When LuSbI6 (C2, monoclinic) is calculated with rVV10, the bulk elastic modulus is 14 GPa.

When TaTiSi (P4/mbm, tetragonal) is calculated with HSE, the bulk elastic modulus is 194 GPa.

We ran MACE-MPA-0 (machine-learned potential) on Sc3InGa4O12 (C2/m, monoclinic) and found that its bulk elastic modulus is 167 GPa.

We ran PET-OMAD-S (machine-learned potential) on Sc4AsTe3Se (Cm) and found that its bulk elastic modulus is 57 GPa.

We ran GGA-PBEsol on BaCo2Ga5 (Immm, orthorhombic) and found that its bulk elastic modulus is 65 GPa.

We ran PET-OMAD-S (machine-learned potential) on BaMg2AuAg (I4mm, tetragonal) and found that its bulk elastic modulus is 42 GPa.

When AlGe2Sb (I-42d, tetragonal) is calculated with GGA-PBEsol, the bulk elastic modulus is 57 GPa.

We ran GGA-PBEsol on Ir5Rh4Co (P4/mmm) and found that its bulk elastic modulus is 334 GPa.

When Te2P2S (C2/m) is calculated with r2SCAN+D3(BJ), the bulk elastic modulus is 39 GPa.

When ScBi2InO6 (R3, rhombohedral) is calculated with MACE-MPA-0+D3(BJ) (machine-learned potential), the bulk elastic modulus is 107 GPa.

We ran SevenNet-0 (machine-learned potential) on Co4Cu (R-3m, rhombohedral) and found that its bulk elastic modulus is 218 GPa.

We ran PET-OMAD-S+D3(BJ) (machine-learned potential) on InAl2B2As5 (R3m) and found that its bulk elastic modulus is 81 GPa.

When HfAuIn (I4/mmm, tetragonal) is calculated with PET-OMat-S (machine-learned potential), the bulk elastic modulus is 77 GPa.

When Zr4PdPt3In8 (I4/mmm, tetragonal) is calculated with PET-OMat-S (machine-learned potential), the bulk elastic modulus is 108 GPa.

When LaN2 (I4/mmm, tetragonal) is calculated with PET-MAD-S 1.6 (machine-learned potential) (remark: doubtful: the cell is unstable against strain in DFT), the bulk elastic modulus is 120 GPa.

We ran PET-OMat-S+D3(BJ) (machine-learned potential) on Mg2TiGeN4 (Pmn21, orthorhombic) and found that its bulk elastic modulus is 147 GPa.

We ran SevenNet-l3i5+D3(BJ) (machine-learned potential) on TlIn3Sc4O8 (Pm, monoclinic) and found that its bulk elastic modulus is 43 GPa.

We ran MEAM (force field) on Mn2Fe3 (C2/m) and found that its bulk elastic modulus is 157 GPa. Experiment gives Mn2Fe3 (alloy, Fm-3m) a bulk modulus of 123 GPa (293 K, ultrasonic pulse-echo overlap).

We ran LDA on Ti2AgAl3 (Cmmm, orthorhombic) and found that its bulk elastic modulus is 127 GPa.

We ran MACE-MPA-0+D3(BJ) (machine-learned potential) on Ba3Lu2O6 (I4/mmm, tetragonal) and found that its bulk elastic modulus is 93 GPa.

When LaAgSi (Cmcm, orthorhombic) is calculated with r²SCAN, the bulk elastic modulus is 80 GPa.

We ran MACE-MPA-0 (machine-learned potential) on Ti3Ir2NiGa3 (P-62m, hexagonal) and found that its bulk elastic modulus is 146 GPa.

When PdPt3Ge2 (Pmc21) is calculated with r²SCAN, the bulk elastic modulus is 182 GPa.

We ran GGA-PBEsol on CdSnPSb (Cc, monoclinic) and found that its bulk elastic modulus is 51 GPa.